Crystal; Symmetry; Case; Theory; Remark; Static dielectric constant; measured
Ag2H6N2IBr; Pm; -; r2SCAN+D4; -; 7; -
Be₂MgSSe₂; Cc, monoclinic; -; DFT-PBEsol; -; 8; -
LaNbO₄ (lanthanum niobate); F-43m, cubic; -; DFT-PBEsol; -; 5; LaNbO4 (C2/c): static permittivity 19.3 (ceramic, microwave frequency)
KSc2NbO6; R3; -; DFT-PBEsol; -; 18; -
Cs₂F₅OV; I4mm, tetragonal; -; r2SCAN+D3(BJ)-ATM; -; 6; -
MgCd₃S₄ (magnesium cadmium sulfide); R3m, rhombohedral; -; DFT-PBEsol; -; 9; -
CaMg₂S₂Se; Immm, orthorhombic; -; DFT-PBEsol; -; 28; -
HgMgSSe₂Zn; Cc, monoclinic; -; DFT-PBEsol; doubtful; 12; -
NiAs-type BaO; P63/mmc; +2.4% uniaxial strain along [1-100]; DFT-PBEsol; -; 28; unstrained BaO (Fm-3m): static permittivity 34 (dielectric measurement up to radio frequencies)
ReO3-type calcium hexafluorozirconate; -; +2.4% equibiaxial strain in (001); DFT-PBEsol; -; 6; -
Ca2TeCl2; P-3m1; on the lattice of Sr2TeCl2; DFT-PBEsol; -; 18; -
Fr₂AgGaF₆ (francium silver gallium fluoride); Fm-3m, cubic; -; r2SCAN+D3(BJ)-ATM; -; 8; -
ecandrewsite (zinc metatitanate); -; +1.2% equibiaxial strain in (0001); DFT-r2SCAN; -; 26; unstrained ZnTiO3 (R-3): static permittivity 19 (microwave dielectric resonator)
Ba4SeTe3; Pmmm; -; r2SCAN+D4; -; 12; -
MgHfSiO5; Cc; at 4 GPa; DFT-PBEsol; -; 11; -
3R beta-CCuNS; R3m, rhombohedral; ε_[11-20] = +2%, uniaxial; DFT-r2SCAN; -; 5; -
TaIrGe; F-43m; +1% biaxial strain in the (110) plane; DFT-PBEsol; -; 26; -
AgBC₄N₄ (silver tetracyanoborate); P-43m, cubic; [111] axis strained by +2.25%, remaining dimensions unchanged; DFT-r2SCAN; -; 3; -
KBaP (potassium barium phosphide); F-43m, cubic; -; DFT-PBEsol; doubtful; 11; -
At₂Cl₂Cs₂Pb; I4/mmm, tetragonal; at 3 GPa; DFT-r2SCAN; -; 8; -
S₂SeTeZn₄; Pm, monoclinic; -; DFT-r2SCAN; -; 9; -
Ag₂Ca₂F₂SeTe; P4mm, tetragonal; -; DFT-PBEsol; doubtful; 18; -
HgMg₂SeTe₃Zn; Pm, monoclinic; -; DFT-PBEsol; doubtful; 12; -
Li₂MgSSe₃Si; P1, triclinic; in the unit cell of Li₂MgGeSe₃S; DFT-PBEsol; -; 8; -
CsSeTeY; R3m, rhombohedral; in the unit cell of CsAcSeTe; DFT-r2SCAN; -; 19; -
AsBa₄Br₂Sb; P2/m, monoclinic; -; DFT-r2SCAN; doubtful; 14; -
RbBrF₆ (rubidium hexafluorobromate(V)); R-3m, rhombohedral; -; r2SCAN+D3(BJ)-ATM; -; 6; -
AsBiLi₂O₆; C2, monoclinic; -; DFT-PBEsol; -; 11; -
BiGaO3; Cm; at 3 GPa; DFT-r2SCAN; doubtful: two programs disagree under PBEsol; 49; -
Li₂SbSe₄Y; P2/m, monoclinic; -; DFT-PBEsol; -; 51; -
Ca4AsP11; P1; +2% biaxial strain in the (100) plane; DFT-r2SCAN; -; 18; -
Cl₂INZn₃; Pm, monoclinic; -; DFT-PBEsol; -; 9; -